Computed values

We ran RPBE on YPbPS in P4/mmm (remark: doubtful) and found that its electronic DOS in a window of about ±0.2 eV centered on the Fermi energy is 0.046 states/eV per atom.

We ran PBEsol on HfC in P63/mmc (started as NiAs type) and found that its polycrystalline longitudinal sound velocity is 5.821 km s⁻¹, its v_t (polycrystal) is 3.387 km s⁻¹ and its Debye temperature derived from elastic moduli is 476.9 K. When HfC (NaCl type, Fm-3m) is measured, the Debye temperature is 549 K (calorimetric).

We ran PBE on SrCaNbTiO6 in F-43m (remark: doubtful) and found that its mean Nb-site bond distance (CN = 6) is 1.997 Å.

We ran r²SCAN on silicon (Si) in Pm-3m and found that its volume per atom is 16.1 Å³ per atom. Experimentally, Si (Fd-3m) has a volume of 20.02 Å³/atom (diffraction).

We ran rVV10 on Ru2Cl3Br3 in Amm2 ((001)-plane biaxial strain: +2.4%) and found that its electronic DOS in a window of about ±0.2 eV centered on the Fermi energy is 0.800 states/eV per atom, its strain energy is 5.213 meV per atom and its mean in-plane stress σ_∥ (positive = tensile) is 1.267 GPa.

When hexagonal lithium peroxide ((0001)-plane biaxial strain: -0.75%) is calculated with PBEsol, the strain energy is 0.919 meV per atom and the mean in-plane stress σ_∥ (positive = tensile) is -1.772 GPa.

We ran EAM (force field) on PdAgCu2 in P4/mmm and found that its volume per atom is 14.1 Å³ per atom.

We ran PET-OMAD-S (machine-learned potential) on wurtzite gallium nitride (ε_[1-100] = +2.4%, uniaxial) and found that its strain energy is 5.376 meV per atom and its applied uniaxial stress (σ > 0 for tension) is 6.384 GPa.